Task: estimate the MACE-MPA-0 (machine-learned potential) result for Co₂MoTa (space group Cmmm, #65).
Answer: cell volume per atom 13.6 A^3/atom

Q: What does r2SCAN+SOC give for Ta₂W₅ (space group R-3m, #166)?
A: The cell volume per atom is 16.4 A^3/atom.

Q: What does DFT-HSE06 give for MgPd₅ (space group Cmmm, #65) (ε_biax = +2.4% in the (001) plane)?
A: The cell volume per atom is 15.3 A^3/atom.

Task: estimate the DFT-PBEsol result for Hg₂MgS₃ (space group P3m1, #156).
Answer: cell volume per atom 24.4 A^3/atom

Task: estimate the PET-MAD-S 1.6 (machine-learned potential) result for Ca4Cl5F3 (space group Pm).
Answer: cell volume per atom 19.6 A^3/atom

Q: What does DFT-r2SCAN give for AsAu₂O₈P (space group C2, #5) (uniaxially strained by +1.2% along [010])?
A: The cell volume per atom is 14.8 A^3/atom.

Task: estimate the rev-vdW-DF2 result for BaO (space group P6₃mc, #186).
Answer: cell volume per atom 25.5 A^3/atom

In experiments on In2S3 (R-3c), the volume is 21.83 Å³/atom (diffraction).
Q: What does DFT-r2SCAN give for In₂S₃ (space group C2/m, #12)?
A: The cell volume per atom is 23.2 A^3/atom.

Task: estimate the mBEEF result for LT-GePtTi (uniaxially strained by +1.5% along [110]).
Answer: cell volume per atom 17.3 A^3/atom

Q: What does DFT-r2SCAN give for LaLuZrGa2 (space group I-4m2) (at 2 GPa)?
A: The cell volume per atom is 24.2 A^3/atom.

Task: estimate the BEEF-vdW result for KLaTi2O6 (space group Imm2).
Answer: cell volume per atom 12.4 A^3/atom

In the lab, InTe (Fm-3m) shows a volume of 29.22 Å³/atom (diffraction).
Q: What does DFT (LDA) give for InTe (space group Fm-3m, #225)?
A: The cell volume per atom is 28.4 A^3/atom.

When F2HNa (R-3m) is measured, the volume is 11.98 Å³/atom (diffraction).
Q: What does DFT-PBEsol give for F₂HNa (space group R-3m, #166)?
A: The cell volume per atom is 12.0 A^3/atom.

Q: What does DFT (LDA) give for AlGaIn₂N₃Sb (space group Pm, #6)?
A: The cell volume per atom is 16.4 A^3/atom.

Q: What does MACE-MPA-0 (machine-learned potential) give for PSbZn (space group P1, #1)?
A: The cell volume per atom is 23.8 A^3/atom.

Task: estimate the DFT-r2SCAN result for ordered Cd₀.₈Hg₀.₂Te (space group R3m, #160) (at a pressure of 8 GPa).
Answer: cell volume per atom 30.6 A^3/atom

Task: estimate the MS1 result for ordered TiIn₀.₅Al₀.₅ (space group P4/mmm, #123).
Answer: cell volume per atom 17.6 A^3/atom

Q: What does optB86b-vdW+U give for GdO₂Sc (space group R-3m, #166) (at a pressure of 12 GPa)?
A: The cell volume per atom is 15.9 A^3/atom.

Q: What does DFT-r2SCAN give for KNaAl2Po3Te (space group C2)?
A: The cell volume per atom is 33.0 A^3/atom.

Q: What does DFT-r2SCAN give for CuHfZr₄ (space group P4/mmm, #123)?
A: The cell volume per atom is 21.2 A^3/atom.

Task: estimate the DFT-PBEsol result for Br₂ITl (space group P6₃/mmc, #194).
Answer: cell volume per atom 47.6 A^3/atom

Task: estimate the DFT-PBEsol result for TiRuCN (space group I-4m2).
Answer: cell volume per atom 9.6 A^3/atom

Task: estimate the optB88-vdW result for H₆Li₂Pt (space group Fm-3m, #225) (ε_biax = +1.2% in the (001) plane).
Answer: cell volume per atom 8.5 A^3/atom

In the lab, Si2Ti (Fddd) shows a volume of 14.14 Å³/atom (diffraction).
Q: What does DFT-PBEsol give for Si₂Ti (space group P2₁/m, #11)?
A: The cell volume per atom is 13.9 A^3/atom.